When Ba2BiNbO6 (double perovskite, R-3) is measured, the smallest direct gap is 3.24 eV (film, UV-vis transmission and reflection). At the TASK level, Ba2BiNbO6 (C2/m) (+1.6% uniaxial strain along [001]) shows a computed lowest direct band-gap energy E_dir of 2.755 eV.
Experiment gives AgCd2GaS4 (Pmn21) a band gap of 2.28 eV (single crystal, 297 K, optical absorption edge). According to HSE06, wurtz-stannite AgCd2GaS4 has a computed lowest direct band-gap energy E_dir of 2.220 eV.